First-principles data

## rhombohedral SrPo(BO₃)₂ (R-3, no. 148)
HSE06 hybrid DFT results
calculated band gap: 4.87 eV

## rhombohedral ZnInAsTe (R3m, no. 160)
HSE06 hybrid DFT results
calculated band gap: 1.02 eV

## orthorhombic C₉H₇NS (P2₁2₁2₁, no. 19)
HSE06 hybrid DFT results
calculated band gap: 3.73 eV

## orthorhombic copper germanate (CuGeO₃) (Pbam, no. 55)
r2SCAN+U results
calculated band gap: 2.42 eV
measured: CuGeO3 (Pmma): optical gap 3.5 eV (roughly, at an unstated temperature, from the absorption edge)

## monoclinic TeSe₃O₉ (Cc, no. 9)
HSE06 hybrid DFT results
calculated band gap: 3.66 eV

## trigonal AlCrAsO₆ (P-31c, no. 163)
HSE06 hybrid DFT results
calculated band gap: 0.82 eV

## tetragonal nickel indium antimonide Ni₇InSb₂ (I4/mmm, no. 139)
r2SCAN meta-GGA results
calculated band gap: 0.00 eV

## cristobalite-type germanium dioxide (P4₁2₁2, no. 92)
GW (G0W0 from r2SCAN) results
calculated band gap: 6.79 eV
measured: GeO2 (rutile, P42/mnm): band gap 4.68 eV (10 K, optical absorption)

## monoclinic strontium neptunium nitride SrNpN₃ (C2/m, no. 12)
HSE06 hybrid DFT results
calculated band gap: 1.19 eV

## CeSe4Cl6 (P-1)
HSE06 hybrid DFT results
calculated band gap: 2.14 eV

## orthorhombic MnGaF₅·2H₂O (Imma, no. 74)
HSE06 hybrid DFT results
calculated band gap: 5.01 eV

## rhombohedral nickel molybdenum fluoride NiMoF₆ (R-3, no. 148)
HSE06 hybrid DFT results
calculated band gap: 2.29 eV